{"compound": "tetragonal perovskite BaTiO3", "system": "ε_[001] = -1%, uniaxial", "method": "PBE", "V/N [Å³/atom]": 13.4, "experiment": "unstrained BaTiO3 (P4mm): volume 12.86 Å³/atom (diffraction)"}
{"compound": "SrRuO3", "space_group": "Imma", "method": "PBEsol", "V/N [Å³/atom]": 11.9, "experiment": "SrRuO3 (Pnma): volume 12.08 Å³/atom (diffraction)"}
{"compound": "CoZnO2", "space_group": "Cm, #8", "method": "rigid-ion Morse (force field)", "V/N [Å³/atom]": 11.8}
{"compound": "CuPt-ordered GaAlAs2", "space_group": "R3m", "method": "PET-MAD-S 1.6 (machine-learned potential)", "V/N [Å³/atom]": 22.9}
{"compound": "Fe7Co5Ni2", "space_group": "P2/m, #10", "system": "ε_[001] = +1%, uniaxial", "method": "MACE-MPA-0 (machine-learned potential)", "V/N [Å³/atom]": 11.7}
{"compound": "RuW2NbO8", "space_group": "Cmmm, #65", "system": "at 12 GPa", "method": "PBEsol", "V/N [Å³/atom]": 10.6}
{"compound": "MgHfO3", "space_group": "Cm", "method": "PBE", "V/N [Å³/atom]": 11.0}
{"compound": "Pt2HgV2O8", "space_group": "Fddd, #70", "method": "PBE+U", "V/N [Å³/atom]": 14.5}
{"compound": "rhombohedral CrCl3", "space_group": "R-3, #148", "method": "rVV10", "V/N [Å³/atom]": 22.3, "experiment": "CrCl3 (P3212): volume 22.60 Å³/atom (diffraction)"}
{"compound": "Bi2RuFeO6", "space_group": "R3, #146", "system": "(0001) plane strained biaxially by +2%", "method": "PBE", "remark": "doubtful", "V/N [Å³/atom]": 13.0}
{"compound": "InAlN2", "space_group": "P3m1", "method": "PBEsol", "V/N [Å³/atom]": 12.9}
{"compound": "Fe2Co3Au3", "space_group": "Pmmm, #47", "method": "EAM (force field)", "V/N [Å³/atom]": 13.4}
{"compound": "Te", "space_group": "C2/m", "method": "PBE", "remark": "doubtful: it relaxed to a cell whose proportions differ from the given one's by over 8%", "V/N [Å³/atom]": 32.6, "experiment": "Te (P3121): volume 33.94 Å³/atom (diffraction)"}
{"compound": "Li2HCl", "space_group": "R-3m, #166", "system": "ε_[1-100] = +1%, uniaxial", "method": "MACE-MPA-0 (machine-learned potential)", "V/N [Å³/atom]": 13.4}
{"compound": "alpha-cristobalite SiO2", "space_group": "P4_12_12, #92", "method": "PET-OMat-S (machine-learned potential)", "V/N [Å³/atom]": 15.3, "experiment": "volume 14.11 Å³/atom (10 K, diffraction)"}
{"compound": "cubic Y2O3", "space_group": "Ia-3, #206", "system": "(001) plane strained biaxially by -1.2%", "method": "PBEsol", "V/N [Å³/atom]": 14.5, "experiment": "unstrained Y2O3 (Ia-3): volume 14.90 Å³/atom (295 K, diffraction)"}